Relaxed structures from a DFT study of interstitial Cr in BN (F-43m)

They can include metastable forms and reference structures, such as a clean host or a free molecule. Learned potentials proposed many of the starting structures, and made any amorphous part.

A periodic cell (B64CrN64, charge +4), relaxed in r2SCAN with forces of up to 0.75 eV/Å left:
129
Lattice="-7.2194 0 7.2194 0 7.2194 7.2194 -7.2194 7.2194 0" pbc="T T T"
B -0.013 0.005 0.015
B -5.438 5.448 0.047
B -3.558 3.538 0.069
B -1.792 0.006 1.793
B -3.599 1.81 1.797
B -0.015 1.776 1.791
B -5.415 3.618 1.815
B -1.81 3.582 1.808
B -7.216 5.422 1.809
B -3.613 5.41 1.824
B -5.422 7.214 1.813
N -2.708 2.7 2.706
N -4.511 4.51 2.708
N -6.317 6.316 2.708
N -8.123 8.115 2.706
B -3.541 0.117 3.543
B -5.421 1.832 3.607
B -1.797 1.811 3.598
B -0.071 3.538 3.556
B -7.212 3.617 3.612
B -3.612 3.612 3.613
B -8.98 5.448 3.589
B -5.413 5.412 3.613
B -1.824 5.411 3.614
B -7.213 7.215 3.605
B -3.613 7.207 3.614
B -5.436 8.981 3.591
N -4.512 2.708 4.512
N -6.317 4.51 4.513
N -2.708 4.51 4.511
N -8.118 6.316 4.516
N -4.513 6.315 4.511
N -9.907 8.143 4.519
N -6.319 8.117 4.51
N -8.124 9.922 4.51
B -7.229 1.81 5.427
B -3.604 1.834 5.422
B -5.413 3.612 5.414
B -1.814 3.617 5.416
B -7.202 5.41 5.413
B -3.614 5.413 5.412
B -0.047 5.447 5.44
B -8.989 7.238 5.412
B -5.412 7.207 5.412
B -1.813 7.214 5.425
B -7.231 9.004 5.409
B -3.589 8.98 5.437
B -5.481 0.118 5.482
B -8.959 3.538 5.466
B -5.461 10.684 5.456
B -10.442 5.217 5.803
N -6.318 2.7 6.317
N -8.11 4.499 6.328
N -4.514 4.51 6.316
N -6.318 6.315 6.316
N -2.709 6.313 6.316
N -11.725 8.144 6.337
N -8.116 8.127 6.316
N -4.511 8.116 6.317
N -9.926 9.937 6.32
N -6.33 9.909 6.33
N -8.121 11.737 6.315
N -9.861 6.35 6.383
B -5.427 1.81 7.229
B -7.217 3.583 7.216
B -3.612 3.618 7.213
B -5.413 5.41 7.201
B -1.808 5.423 7.219
B -7.21 7.226 7.212
B -3.603 7.215 7.213
B -9.025 9.035 7.22
B -5.407 9.004 7.232
B -1.791 8.994 7.234
B -7.232 10.841 7.233
B -8.963 5.402 7.283
B -10.834 7.24 7.257
N -8.123 2.691 8.12
N -9.915 4.499 8.133
N -6.331 4.499 8.107
N -11.727 6.316 8.125
N -8.123 6.326 8.121
N -4.517 6.314 8.117
N -13.538 8.114 8.121
N -9.927 8.129 8.127
N -6.316 8.127 8.117
N -2.707 8.114 8.122
N -11.734 9.921 8.12
N -8.123 9.935 8.121
N -4.511 9.922 8.123
N -9.93 11.738 8.124
N -6.315 11.737 8.118
N -8.122 13.534 8.122
B -5.468 3.538 8.956
B -7.284 5.402 8.961
B -3.587 5.447 8.98
B -9.034 7.226 9.035
B -5.41 7.237 8.989
B -10.838 9.004 9.015
B -7.22 9.036 9.026
B -9.013 10.842 9.014
N -8.137 4.499 9.912
N -9.927 6.314 9.926
N -6.384 6.346 9.859
N -11.735 8.116 9.926
N -8.127 8.127 9.927
N -4.52 8.141 9.907
N -13.55 9.903 9.913
N -9.914 9.909 9.914
N -6.32 9.935 9.924
N -11.761 11.725 9.884
N -8.126 11.738 9.929
N -9.931 13.542 9.929
B -5.806 5.211 10.437
B -7.255 7.237 10.835
B -9.013 9.003 10.84
B -10.786 10.681 10.786
N -8.126 6.315 11.727
N -9.926 8.116 11.733
N -6.338 8.141 11.724
N -11.73 9.906 11.731
N -8.121 9.921 11.734
N -13.58 11.72 11.706
Cr -11.74 12.29 11.729
N -11.721 13.864 11.741
N -9.888 11.732 11.762
N -8.121 8.113 13.537
N -9.915 9.904 13.549
N -13.532 13.541 13.531
N -11.703 11.729 13.578

A periodic cell (B64CrN64, charge +4, net moment 2 μB), relaxed in r2SCAN with forces of up to 0.32 eV/Å left:
129
Lattice="-7.2194 0 7.2194 0 7.2194 7.2194 -7.2194 7.2194 0" pbc="T T T"
B -5.441 5.453 0.048
B -3.567 3.543 0.07
B -3.607 1.799 1.808
B -0.025 1.774 1.791
B -5.421 3.616 1.817
B -1.819 3.58 1.809
B -7.225 5.425 1.81
B -3.62 5.413 1.825
B -5.433 7.217 1.813
N -2.716 2.698 2.707
N -4.519 4.511 2.707
N -6.325 6.316 2.708
N -8.133 8.112 2.704
B -3.583 0.066 3.579
B -5.425 1.822 3.609
B -1.814 1.801 3.598
B -0.082 3.542 3.558
B -7.217 3.616 3.614
B -3.62 3.609 3.613
B -5.421 5.412 3.613
B -1.833 5.413 3.613
B -8.986 5.452 3.593
B -7.221 7.216 3.602
B -3.623 7.209 3.617
B -5.454 8.978 3.58
N -4.52 2.706 4.512
N -6.325 4.511 4.514
N -2.717 4.511 4.509
N -8.121 6.324 4.515
N -4.521 6.316 4.511
N -9.92 8.135 4.521
N -6.326 8.121 4.508
N -8.137 9.919 4.508
B -7.226 1.799 5.428
B -3.615 1.824 5.419
B -5.421 3.609 5.413
B -1.823 3.617 5.414
B -7.209 5.413 5.413
B -3.62 5.413 5.414
B -0.056 5.453 5.434
B -5.418 7.21 5.411
B -1.82 7.216 5.427
B -8.991 7.252 5.407
B -7.246 9.003 5.402
B -3.586 8.978 5.448
B -5.456 0.066 5.452
B -8.964 3.543 5.467
B -5.487 10.651 5.484
B -10.465 5.305 5.782
N -6.325 2.699 6.316
N -8.115 4.5 6.33
N -4.523 4.511 6.316
N -6.324 6.318 6.314
N -2.717 6.316 6.316
N -11.731 8.136 6.332
N -8.122 8.133 6.316
N -4.517 8.12 6.317
N -9.934 9.936 6.317
N -6.346 9.905 6.338
N -8.129 11.738 6.312
N -9.859 6.377 6.392
B -5.436 1.8 7.22
B -7.225 3.58 7.216
B -3.62 3.617 7.21
B -5.421 5.414 7.201
B -1.816 5.425 7.219
B -7.216 7.227 7.209
B -3.609 7.216 7.215
B -0.018 7.22 7.23
B -9.034 9.04 7.219
B -5.408 9.002 7.24
B -1.798 8.994 7.237
B -7.244 10.85 7.238
B -8.97 5.395 7.283
B -10.846 7.252 7.262
N -8.13 2.689 8.121
N -9.921 4.5 8.137
N -6.341 4.499 8.103
N -11.736 6.324 8.131
N -8.13 6.325 8.12
N -4.524 6.323 8.112
N -13.548 8.112 8.119
N -9.935 8.133 8.13
N -6.324 8.132 8.114
N -2.714 8.111 8.124
N -11.744 9.919 8.114
N -8.131 9.939 8.121
N -4.516 9.918 8.129
N -9.939 11.738 8.122
N -6.321 11.738 8.12
N -8.13 13.534 8.122
B -5.476 3.54 8.953
B -7.294 5.394 8.959
B -3.601 5.452 8.979
B -9.043 7.227 9.036
B -5.414 7.249 8.984
B -1.805 7.22 9.018
B -10.851 9.003 9.007
B -7.226 9.039 9.027
B -9.016 10.85 9.009
N -11.792 11.741 9.848
N -8.149 4.5 9.91
N -9.937 6.318 9.928
N -6.398 6.373 9.853
N -11.742 8.12 9.925
N -8.137 8.132 9.927
N -4.529 8.132 9.914
N -13.559 9.905 9.912
N -9.914 9.905 9.905
N -6.326 9.934 9.926
N -8.131 11.738 9.93
N -9.942 13.534 9.933
B -5.807 5.281 10.441
B -7.268 7.249 10.839
B -9.013 9.002 10.845
B -10.769 10.651 10.765
N -8.14 6.324 11.726
N -9.933 8.12 11.734
N -6.337 8.132 11.723
N -11.739 9.902 11.731
N -8.122 9.918 11.736
N -13.624 11.738 11.682
Cr -11.744 12.056 11.733
N -11.731 13.756 11.744
N -9.857 11.743 11.781
N -8.128 8.112 13.538
N -9.921 9.906 13.55
N -13.539 13.534 13.53
N -11.693 11.74 13.615

A periodic cell (B64CrN64, charge +1, net moment 1 μB), relaxed in r2SCAN with forces of up to 0.46 eV/Å left:
129
Lattice="-7.2194 0 7.2194 0 7.2194 7.2194 -7.2194 7.2194 0" pbc="T T T"
B -1.781 1.784 0.024
B -5.42 5.426 0.03
B -3.586 3.561 0.056
B -3.601 1.817 1.8
B -5.417 3.612 1.811
B -1.79 3.602 1.823
B -7.219 5.417 1.808
B -3.609 5.41 1.816
B -9.009 7.222 1.804
B -5.416 7.217 1.809
N -2.702 2.709 2.709
N -4.513 4.511 2.709
N -6.318 6.316 2.709
N -8.114 8.123 2.71
B -3.602 0.056 3.565
B -5.42 1.822 3.599
B -7.215 3.609 3.614
B -3.608 3.609 3.613
B -8.996 5.424 3.602
B -5.415 5.414 3.613
B -1.802 5.41 3.615
B -7.219 7.218 3.61
B -3.608 7.21 3.616
B -9.026 9.022 3.612
B -5.42 8.997 3.601
B -7.231 10.811 3.626
N -4.516 2.709 4.508
N -6.319 4.511 4.513
N -2.708 4.512 4.513
N -8.124 6.317 4.513
N -4.513 6.316 4.513
N -9.929 8.125 4.504
N -6.325 8.117 4.514
N -8.14 9.909 4.516
B -7.208 1.799 5.42
B -3.615 1.805 5.41
B -5.414 3.609 5.417
B -1.816 3.606 5.42
B -7.214 5.413 5.417
B -3.609 5.414 5.417
B -9.03 7.224 5.403
B -5.417 7.216 5.414
B -1.79 7.204 5.425
B -7.255 8.997 5.416
B -7.231 12.619 5.435
B -8.946 3.553 5.471
B -3.586 8.97 5.465
B -5.536 10.702 5.546
B -10.622 5.291 5.64
N -6.311 2.705 6.32
N -8.101 4.503 6.336
N -4.516 4.517 6.315
N -9.909 6.327 6.342
N -6.326 6.324 6.309
N -2.702 6.316 6.316
N -11.735 8.116 6.303
N -8.145 8.114 6.314
N -4.512 8.113 6.328
N -9.94 9.928 6.317
N -8.141 11.728 6.335
N -6.365 9.87 6.375
B -5.414 1.805 7.22
B -7.209 3.607 7.226
B -3.616 3.616 7.221
B -5.421 5.428 7.205
B -14.426 7.214 7.22
B -10.848 7.228 7.226
B -7.237 7.22 7.208
B -3.602 7.226 7.21
B -9.047 9.027 7.218
B -5.419 9.006 7.24
B -7.255 10.831 7.249
B -9.026 12.635 7.223
B -8.999 5.403 7.252
N -8.107 2.703 8.132
N -9.913 4.501 8.139
N -6.343 4.526 8.097
N -11.731 6.317 8.129
N -8.143 6.322 8.112
N -4.513 6.362 8.076
N -13.529 8.12 8.124
N -9.946 8.125 8.12
N -6.341 8.142 8.102
N -2.697 8.119 8.124
N -11.737 9.939 8.127
N -8.146 9.931 8.13
N -4.512 9.915 8.131
N -9.929 11.741 8.118
N -6.325 11.73 8.127
N -8.113 13.535 8.121
B -5.438 3.655 8.999
B -7.257 5.423 8.996
B -3.602 5.461 8.97
B -9.045 7.222 9.024
B -5.428 7.289 8.957
B -14.426 9.025 9.032
B -10.848 9.02 9.018
B -7.237 9.038 9.025
B -9.03 10.843 9.022
N -6.43 6.41 9.834
N -11.846 11.926 9.75
N -8.116 4.514 9.931
N -9.929 6.314 9.93
N -11.732 8.114 9.926
N -8.144 8.132 9.921
N -4.513 8.168 9.88
N -13.519 9.94 9.937
N -9.91 9.902 9.918
N -6.326 9.935 9.92
N -8.124 11.731 9.927
N -9.919 13.542 9.921
B -5.364 5.766 10.479
B -7.257 7.25 10.822
B -8.999 8.993 10.842
B -10.627 10.61 10.948
N -11.846 13.715 11.536
N -8.116 6.313 11.73
N -9.913 8.104 11.743
N -6.344 8.147 11.717
N -8.101 9.906 11.742
Cr -11.743 11.806 11.659
N -11.716 9.82 11.774
N -13.632 11.638 11.827
N -9.791 11.667 11.796
B -5.438 7.247 12.59
N -8.107 8.112 13.541
N -13.519 13.525 13.523
N -9.904 9.899 13.563
N -11.716 11.687 13.644

A periodic cell (B64CrN64, charge +3, net moment 1 μB), relaxed in r2SCAN with forces of up to 0.72 eV/Å left:
129
Lattice="-7.2194 0 7.2194 0 7.2194 7.2194 -7.2194 7.2194 0" pbc="T T T"
B -1.792 1.778 0.016
B -5.428 5.443 0.047
B -3.567 3.553 0.066
B -3.603 1.802 1.807
B -0.015 1.778 1.793
B -5.414 3.615 1.816
B -1.811 3.587 1.81
B -7.217 5.422 1.809
B -3.61 5.414 1.823
B -9.019 7.217 1.801
B -5.421 7.219 1.812
N -2.71 2.699 2.708
N -4.511 4.512 2.708
N -6.315 6.318 2.708
N -8.126 8.113 2.706
B -3.574 0.074 3.579
B -5.419 1.82 3.608
B -1.805 1.803 3.604
B -7.211 3.614 3.613
B -3.613 3.609 3.613
B -0.07 3.552 3.566
B -8.979 5.442 3.599
B -5.413 5.414 3.613
B -1.823 5.414 3.611
B -7.213 7.219 3.605
B -3.613 7.214 3.616
B -5.44 8.994 3.586
N -4.513 2.706 4.511
N -6.316 4.511 4.513
N -2.709 4.512 4.51
N -8.111 6.325 4.517
N -4.513 6.319 4.511
N -9.91 8.138 4.519
N -6.316 8.126 4.51
N -8.132 9.919 4.509
B -7.219 1.801 5.423
B -3.607 1.822 5.419
B -5.413 3.609 5.414
B -1.816 3.615 5.414
B -7.203 5.414 5.415
B -3.612 5.414 5.413
B -0.047 5.441 5.429
B -8.992 7.244 5.413
B -5.411 7.215 5.412
B -1.812 7.217 5.423
B -7.237 9.008 5.407
B -3.586 8.995 5.441
B -5.446 0.074 5.452
B -8.96 3.553 5.459
B -5.482 10.697 5.478
B -10.48 5.275 5.764
N -6.317 2.699 6.315
N -8.105 4.502 6.331
N -4.514 4.512 6.315
N -6.316 6.321 6.314
N -2.709 6.317 6.316
N -11.724 8.138 6.334
N -8.116 8.131 6.317
N -4.511 8.125 6.316
N -9.926 9.934 6.318
N -6.336 9.91 6.335
N -8.124 11.736 6.316
N -9.856 6.362 6.387
B -5.423 1.802 7.221
B -7.216 3.587 7.215
B -3.612 3.615 7.211
B -5.415 5.414 7.203
B -1.808 5.421 7.218
B -7.211 7.227 7.213
B -3.604 7.218 7.215
B -9.026 9.037 7.22
B -5.406 9.009 7.237
B -7.235 10.845 7.237
B -7.227 14.437 7.227
B -8.967 5.404 7.278
B -10.833 7.244 7.254
N -8.122 2.693 8.121
N -9.912 4.502 8.138
N -6.333 4.501 8.102
N -11.726 6.324 8.132
N -8.123 6.327 8.12
N -4.517 6.322 8.111
N -13.539 8.113 8.119
N -9.927 8.131 8.128
N -6.317 8.13 8.115
N -2.708 8.112 8.124
N -11.736 9.918 8.111
N -8.123 9.936 8.122
N -4.509 9.918 8.13
N -9.928 11.736 8.119
N -6.316 11.737 8.123
N -8.123 13.533 8.121
B -5.459 3.551 8.957
B -7.28 5.404 8.965
B -3.598 5.44 8.98
B -9.033 7.228 9.034
B -5.412 7.241 8.993
B -10.839 9.008 9.009
B -7.218 9.036 9.027
B -9.01 10.845 9.011
N -11.773 11.723 9.836
N -8.142 4.502 9.909
N -9.929 6.321 9.927
N -6.388 6.355 9.855
N -11.733 8.125 9.927
N -8.127 8.13 9.927
N -4.521 8.133 9.912
N -13.552 9.91 9.911
N -9.909 9.91 9.908
N -6.319 9.933 9.925
N -8.12 11.736 9.927
N -9.936 13.531 9.934
B -5.772 5.259 10.473
B -7.252 7.241 10.833
B -9.008 9.008 10.84
B -10.767 10.698 10.763
N -8.132 6.323 11.726
N -9.927 8.126 11.733
N -6.331 8.133 11.723
N -11.733 9.921 11.73
N -8.113 9.916 11.736
N -13.628 11.722 11.691
Cr -11.742 12.127 11.732
N -11.724 13.787 11.741
N -9.838 11.732 11.775
N -8.121 8.113 13.536
N -9.913 9.91 13.55
N -13.53 13.531 13.528
N -11.689 11.731 13.625

A periodic cell (B64CrN64, charge +1, net moment 1 μB), relaxed in r2SCAN with forces of up to 0.44 eV/Å left:
129
Lattice="-7.2194 0 7.2194 0 7.2194 7.2194 -7.2194 7.2194 0" pbc="T T T"
B -5.413 3.62 1.816
N -8.163 8.098 2.596
N -2.759 2.746 2.65
N -4.519 4.527 2.71
N -6.307 6.294 2.676
B -7.344 7.005 3.377
B -1.931 1.912 3.484
B -3.633 3.637 3.611
B -5.411 5.412 3.622
B -3.612 7.219 3.614
N -8.19 6.172 4.44
N -8.199 10.015 4.431
N -4.517 2.71 4.506
N -6.317 4.507 4.509
N -2.724 4.525 4.506
N -4.513 6.314 4.516
N -10.034 8.099 4.465
Cr -8.05 8.117 4.582
N -6.146 8.239 4.702
B -9.255 7 5.281
B -3.636 1.806 5.423
B -5.413 3.604 5.416
B -1.817 3.618 5.402
B -7.211 5.381 5.421
B -3.611 5.414 5.413
B -0.003 5.409 5.409
B -1.807 7.214 5.411
B -5.361 7.213 5.459
B -6.877 8.992 5.754
N -6.318 2.705 6.311
N -8.123 4.508 6.311
N -4.51 4.501 6.312
N -9.95 6.294 6.324
N -6.311 6.308 6.316
N -2.707 6.309 6.313
N -11.736 8.117 6.313
N -9.912 9.906 6.302
N -8.117 11.722 6.312
N -4.467 8.122 6.357
N -6.219 10.039 6.41
N -7.926 8.238 6.484
B -5.416 1.801 7.213
B -10.813 3.624 7.217
B -7.217 3.605 7.216
B -12.63 5.432 7.221
B -9.009 5.414 7.222
B -5.414 5.396 7.219
B -1.811 5.397 7.2
B -10.833 7.232 7.225
B -3.6 7.21 7.224
B -8.978 9.044 7.243
B -10.826 10.812 7.212
B -7.172 7.212 7.269
B -5.344 9.034 7.288
B -7.207 10.863 7.251
N -8.124 2.712 8.115
N -9.921 4.529 8.112
N -6.319 4.499 8.118
N -11.728 6.331 8.122
N -8.114 6.318 8.119
N -4.515 6.301 8.113
N -13.535 8.119 8.11
N -9.911 8.12 8.11
N -2.716 8.117 8.109
N -11.734 9.914 8.114
N -8.107 9.948 8.144
N -4.487 9.947 8.139
N -9.931 11.715 8.106
N -6.31 11.75 8.13
N -8.132 13.517 8.1
N -6.27 8.118 8.161
B -7.209 1.804 8.995
B -9.021 3.64 9
B -10.827 5.429 9.027
B -7.219 5.413 9.019
B -3.633 5.385 9
B -12.627 7.232 9.018
B -9.019 7.22 9.023
B -5.409 7.206 9.032
B -1.853 7.189 8.968
B -10.828 9.018 9.019
B -7.204 9.025 9.038
B -3.627 9.022 9.004
B -12.638 10.813 9.022
B -9.031 10.811 9.015
B -7.23 12.604 8.992
N -8.124 4.527 9.909
N -9.928 6.324 9.923
N -6.319 6.307 9.924
N -11.735 8.121 9.934
N -8.118 8.122 9.922
N -4.521 8.114 9.911
N -13.547 9.907 9.935
N -9.93 9.913 9.919
N -6.31 9.931 9.932
N -11.742 11.712 9.919
N -8.133 11.702 9.9
N -9.956 13.506 9.894
B -7.228 3.618 10.813
B -9.028 5.422 10.825
B -5.43 5.396 10.819
B -7.221 7.215 10.824
B -3.665 7.189 10.778
B -9.024 9.018 10.826
B -5.417 9.02 10.827
B -10.833 10.812 10.823
B -7.222 10.819 10.826
B -9.079 12.548 10.769
B -12.609 9.041 10.869
N -8.121 6.315 11.727
N -9.926 8.121 11.73
N -6.317 8.117 11.724
N -11.707 9.947 11.739
N -8.121 9.922 11.728
N -13.537 11.723 11.732
N -9.948 11.706 11.717
N -11.749 13.518 11.717
B -5.424 7.214 12.628
B -10.811 9.028 12.644
B -7.218 9.019 12.631
B -9.026 10.819 12.627
B -12.599 10.863 12.642
B -10.859 12.605 12.622
N -8.123 8.118 13.529
N -9.916 9.931 13.54
N -11.72 11.751 13.539
N -13.539 13.535 13.531
B -7.224 7.215 14.428
B -9.02 9.022 14.433
